Simulation summary

[optB88-vdW] tetragonal Ti2Ru3PtAl2 (P4/mmm): average volume per atom = 14.5 A^3/atom
[TASK] monoclinic Ra4S3O (C2/m): theoretical lowest direct bandgap = 3.810 eV
[DFT-HSE06] HgIn2SnI4 (C2/m): theoretical band-gap energy = 1.92 eV
[SOGGA] hexagonal HfZr2 (P6/mmm) (remark: without LO-TO splitting): highest phonon wavenumber at q = 0 (without LO–TO splitting) = 170 cm⁻¹
[DFT-PBEsol] cubic Rb3OI (Pm-3m): bulk modulus = 18 GPa
[DFT-HSE06] cubic TiNbMo4 (F-43m) (remark: without LO-TO splitting): highest phonon wavenumber at q = 0 (without LO–TO splitting) = 372 cm⁻¹
[rVV10] tetragonal Rh2PdZn3 (P4/mmm): density of states N(E) averaged over approximately E_F ± 0.2 eV = 0.414 states/eV per atom
[DFT (LDA)] trigonal PdAuPtSn2 (P3m1): ΔE_f = -0.33 eV/atom
[PET-OMat-S+D3(BJ) (machine-learned potential)] monoclinic TlCl2Br (Cm): bulk modulus = 12 GPa
[DFT-PBEsol] Ru2CuAl (Fm-3m): ΔE_f = -0.06 eV/atom
[DFT-r2SCAN] triclinic KCdSbBrCl5 (P1): theoretical lowest direct bandgap = 3.659 eV
[SevenNet-0 (machine-learned potential)] tetragonal tin dioxide (P4_2/nmc): average volume per atom = 12.0 A^3/atom [expt.: SnO2 (P42/mnm): volume 11.91 Å³/atom (diffraction)]
[DFT-r2SCAN] trigonal InSnSb (P3m1), on the lattice of AuSnSb: lowest optical phonon frequency at Γ (imaginary shown as negative) = 115.6 cm⁻¹
[DFT-r2SCAN] Cd2SnPbGe2P2As2 (P1), +0.8% biaxial strain in the (100) plane: lattice parameter a = 6.362 Å, length of lattice vector b = 6.603 Å, c = 6.704 Å, density ρ = 6.085 g/cm³, average distance from each atom to its closest neighbor = 2.531 Å, minimum first-shell distance around P = 2.423 Å
[RPA@r2SCAN] rhombohedral BaPdH2 (R-3m): ΔE_f = -0.51 eV/atom
[mBEEF] tetragonal cadmium gallate (P-42m), +1.2% biaxial strain in the (001) plane: strain energy = 7.311 meV/atom, average in-plane stress (σ_xx + σ_yy)/2 (tensile > 0) = 2.226 GPa
[AM05] Al5P4Sb (R3m): density of states N(E) averaged over approximately E_F ± 0.2 eV = 0.041 states/eV per atom
[r2SCAN+SOC] monoclinic Ag2Te2S (C2/m): density of states N(E) averaged over approximately E_F ± 0.2 eV = 0.446 states/eV per atom
[MACE-MPA-0 (machine-learned potential)] MgRh2Si (P4/mmm): elastic modulus C44 = 65.81 GPa, Hill-averaged Poisson ratio = 0.320, isotropic aggregate V_P = 5.627 km s⁻¹, transverse sound velocity v_t of the polycrystalline aggregate = 2.896 km s⁻¹, Θ_D (elastic) = 402.6 K
[DFT-PBEsol] BaTa2O6 (C2/m): theoretical lowest direct bandgap = 4.078 eV [expt.: BaTa2O6 (tetragonal, P4/mbm): band gap 3.8 eV]
[DFT-PBEsol] orthorhombic BaTeI (Immm): average volume per atom = 41.8 A^3/atom
[AM05] tetragonal ordered Cd0.5Hg0.5S (P-4m2), at 8 GPa (remark: without LO-TO splitting): highest phonon wavenumber at q = 0 (without LO–TO splitting) = 332 cm⁻¹
[MS-B86bl] trigonal Hf3SSe2Te3 (P3m1), -1.5% biaxial strain in the (0001) plane: density of states N(E) averaged over approximately E_F ± 0.2 eV = 0.226 states/eV per atom
[rVV10] β-arsenic telluride (R-3m), -4.5% uniaxial strain along [0001] (remark: without LO-TO splitting): highest phonon wavenumber at q = 0 (without LO–TO splitting) = 174 cm⁻¹ [expt.: unstrained As2Te3 (R-3m): highest zone-centre phonon 198.3 cm⁻¹ (powder, 295 K, Raman scattering)]